Calculated properties

When Zn2PtO4 (Cmmm) is calculated with rMS-RPBEl (remark: doubtful), the harmonic mean of the directional hole effective masses is 1.070 m_e. We ran HSE06 on L12 CrPd3 (Pm-3m) (-1.5% uniaxial strain along [001]) and found that its net magnetization is 0.1 Bohr magnetons per atom. When tantala (Cmmm) (under biaxial strain of -1% in the (001) plane) is calculated with PBEsol, the strain energy per atom is 5.678 meV/atom and the half-trace of the in-plane stress tensor (compression negative) is -6.336 GPa. When Ba3SrN4Br2 (P1) (using the Ba3SrN4I2 cell parameters) is calculated with r²SCAN, the avg. NN distance rNN is 2.217 Å and the average distance from the Br site to its 6 nearest neighbors is 3.546 Å. We ran r²SCAN on GeSi8C (R3m) and found that its lowest q = 0 optical phonon frequency ν_opt (minus sign if imaginary) is 75.45 cm-1. When LiAgAl2Se4 (I-42m) is calculated with PET-OMAD-S (machine-learned potential), the lowest q = 0 optical phonon frequency ν_opt (minus sign if imaginary) is 57.52 cm-1. We ran SOGGA on W3Te4 (P63/m) (+3% [1-100] uniaxial strain, lateral dimensions fixed) and found that its electronic density of states near the Fermi level (within about 0.4 eV) is 0.589 states/eV per atom, its strain energy per atom is 7.160 meV/atom and its σ_uniaxial (tensile > 0) is 3.145 GPa. We ran PBEsol on WNi4 (I4/m) and found that its phonon contribution to the basal-plane electrical resistivity at 300 K is 32.35 μΩ-cm, its ρph(300 K) along c is 19.54 μΩ-cm, its λe-ph is 0.215 and its average distance an electron travels between collisions at 300 K is 5.025 nm. When GaAl3N2As2 (P3m1) is calculated with HSE06, the cell volume per atom is 16 Å3/atom. In the lab, TiIr3 (Pm-3m) shows a volume of 14.36 Å³/atom (diffraction). We ran TM on L12 TiIr3 (Pm-3m) and found that its cell volume per atom is 14 Å3/atom. When In2Al5As5Sb2 (R3m) is calculated with PBEsol+D3, the calculated bandgap is 0.4 eV. Measurements on unstrained SnO2 (P42/mnm) find a volume of 11.92 Å³/atom (diffraction). We ran PBEsol on rutile stannic oxide (P42/mnm) (under biaxial strain of -2.4% in the (100) plane) and found that its cell volume per atom is 12 Å3/atom. We ran mBJ on potassium azide (R-3m) and found that its me* is 1.74 m_e. When unstrained CdP2 (P43212) is measured, the highest zone-centre phonon is 465.7 cm⁻¹ (single crystal, infrared reflectance). We ran PBEsol on cadmium diphosphide (Pna21) (uniaxially strained by -1.5% along [010]) (remark: without LO-TO splitting) and found that its maximum zone-center phonon frequency (no LO-TO splitting) is 461 cm-1. When Zr4TiAg (P4/mmm) is calculated with WC (remark: doubtful: it includes the strain energy of another functional's geometry), the formation enthalpy is 0.0 eV/atom. When Ba2AsP7 (P1) is calculated with PET-OMAD-S (machine-learned potential), the formation enthalpy is -0.4 eV/atom.